First-principles data

Q: What does PBE give for the (1 1 0) surface plane of MgHfN$_2$ (I-42d, No. 122) (t$_{film}$ = 3.4 Å)?
A: The EA is 2.71 eV.

Q: What does LDA give for the (0001) surface plane of corundum-type In$_2$O$_3$ (R-3c, No. 167) (t$_{film}$ = 9.8 Å)?
A: The E$_{vac}$ − E$_{VBM}$ is 6.91 eV.
Experiment gives In2O3 (Ia-3) an ionisation energy of 8.15 eV.

Task: estimate the r²SCAN result for TiNb$_2$TaO$_8$ (Pm, No. 6).
Answer: average distance from Nb to its 6 nearest neighbors 2.068 Å

Task: estimate the PBE result for the (11-20) surface plane of CdZnSSe (P3m1, No. 156) (t$_{film}$ = 6.2 Å).
Answer: E$_{vac}$ − E$_{VBM}$ 5.98 eV

Q: What does r²SCAN give for an O atom occupying a N lattice site (next to 6 W) in Ta$_2$W$_3$CN$_4$ (P-6m2, No. 187) (doped with 25% oxygen)?
A: The density of states within about 0.4 eV of the Fermi energy is 0.307 states/eV per atom.

Q: What does PBE give for the (11-20) surface of K4SeTe (R-3m) (11.1 Å film)?
A: The E$_{vac}$ − E$_{VBM}$ is 3.72 eV.

Task: estimate the r²SCAN result for Cd4Se3S (P-43m).
Answer: theoretical VBM–CBM gap 1.11 eV

Task: estimate the PBEsol result for the (0 1 0) surface plane of monoclinic TiO (t$_{film}$ = 4.1 Å).
Answer: surface energy γ 1.26 J/m^2

Task: estimate the LDA result for CuInTe$_2$ (I-42d, No. 122).
Answer: volume per atom 29.3 Å³/atom
Measurements on it find a volume of 29.33 Å³/atom (diffraction).

Task: estimate the HSE06@PBE result for the (100) surface of ZrO2 (Pca21) (10.6 Å film).
Answer: EA 2.68 eV
In the lab, ZrO2 (phase not stated) shows an electron affinity of 2.07 eV.

Q: What does PBE give for Cu$_3$HgC (R-3m, No. 166)?
A: The cell parameter a is 5.676 Å and the cell parameter along the c axis is 6.925 Å.

Q: What does PBEsol give for the (0 0 1) surface plane of K2NiF4-type Sr$_2$CrO$_4$ (t$_{film}$ = 18.8 Å)?
A: The surface energy γ is 0.65 J/m^2.

Q: What does PBE give for Al$_2$SbP (P-4m2, No. 115)?
A: The volume per atom is 25.1 Å³/atom.

Task: estimate the PBE0@PBE result for the (0 0 1) surface plane of alpha-PbO2-type GeO$_2$ (Pbcn, No. 60) (t$_{film}$ = 4.8 Å).
Answer: EA 4.01 eV

Task: estimate the BLYP result for neutral antisite B on the Zn sublattice in Mg$_6$Zn$_2$BN (P4/mmm, No. 123) (relative to the pure elements, supercell of 40 atoms) (remark: doubtful: it includes the strain energy of another functional's geometry).
Answer: formation energy 1.39 eV

Task: estimate the HSE06 result for the (1 0 0) surface plane of TiO$_2$(B) (C2/m, No. 12) (t$_{film}$ = 11.5 Å).
Answer: theoretical E$_g$^dir 4.680 eV
Experiment gives bulk TiO2 (anatase, I41/amd) a smallest direct gap of 3.98 eV (experiment quoted from earlier work).

Q: What does LDA give for the (0 1 0) surface plane of TaWMo (Fmm2, No. 42) (t$_{film}$ = 4.6 Å)?
A: The density of states within about 0.2 eV of the Fermi energy is 1.146 states/eV per atom.

Q: What does PBE give for the (1 1 1) surface plane of Co$_3$Mn (Pm-3m, No. 221) (t$_{film}$ = 5.9 Å) (remark: doubtful: it includes the strain energy of another functional's geometry)?
A: The surface energy γ is 2.46 J/m^2.

Task: estimate the PBE result for the (110) surface of RuCoSi2 (P4/mmm) (6.2 Å film).
Answer: avg. NN distance r$_{NN}$ 2.397 Å, film thickness measured between the outermost atomic centers 4.179 Å and minimum distance between any two atoms 2.295 Å

Task: estimate the r2SCAN+rVV10 result for SnGeSe$_4$ (C2/m, No. 12) (remark: doubtful: the gap is so narrow that the bands may be inverted).
Answer: electron effective mass m* 0.26 m_e

Task: estimate the PBEsol result for Be$_2$Zn$_4$Te$_2$SSe$_3$ (Cm, No. 8).
Answer: hole effective mass m$_h$* harmonically averaged over directions 0.261 m_e and energy relative to the composition-weighted average of Be$_2$Zn$_4$S$_3$Se$_3$ and Be$_2$Zn$_4$Te$_3$Se$_3$ in their P1 forms 40.93 meV/atom

Task: estimate the PBEsol result for the (0 0 1) surface plane of Pd$_4$Se (P-42$_1$c, No. 114) (t$_{film}$ = 5.6 Å).
Answer: work function Φ 4.95 eV

Q: What does PBE give for a neutral N monovacancy (site 1 of 2) in beta-Si$_3$N$_4$ (P6$_3$/m, No. 176) (Si-rich limit, 28-atom supercell)?
A: The formation energy is 3.65 eV.

Q: What does rVV10 give for a 2D slab of GeSb$_2$Se$_4$ (R3m, No. 160) (1-layer-thick film)?
A: The cleavage energy E$_{cl}$ is 0.48 J/m^2.

Task: estimate the PBE0@PBE result for HfSSe (R3m, No. 160).
Answer: theoretical E$_g$^dir 2.571 eV

Task: estimate the EAM (force field) result for the (1 0 0) surface plane of TaNiAl$_2$ (I-4m2, No. 119) (t$_{film}$ = 7.6 Å).
Answer: surface energy γ 1.31 J/m^2

Task: estimate the PBEsol result for O substituting for N in V3GeN (Cmcm) (1 in 6).
Answer: substitution energy E$_{sub}$ -0.67 eV

Q: What does PBE give for Te substituting for Cl (site 2 of 2) in K4Na4AsPCl2 (Pm) (1 in 4)?
A: The theoretical maximum gap around the Fermi energy is 0.382 eV and the theoretical electronic gap between occupied and empty levels is 0.000 eV.

Task: estimate the PBE+D3(BJ) result for a 2D slab of HfSn$_2$SSe$_5$ (Cm, No. 8) (2L).
Answer: avg. NN distance r$_{NN}$ 2.644 Å, vertical distance between the top and bottom atoms 9.456 Å and mean spacing of neighbouring layers 6.078 Å

Task: estimate the PBE result for Sc$_2$PBrCl$_2$ (P4/mmm, No. 123).
Answer: formation energy per atom -1.51 eV per atom

Q: What does PBE give for the (110) surface of ScAlN2 (P4/mmm) (6.5 Å film)?
A: The E$_{vac}$ − E$_{VBM}$ is 3.64 eV.

Q: What does PET-MAD-S 1.6 (machine-learned potential) give for a neutral Si monovacancy (site 4 of 7) in Ge$_3$Si$_7$ (R3m, No. 160) (Si-rich limit, 40-atom supercell)?
A: The formation energy is 3.85 eV.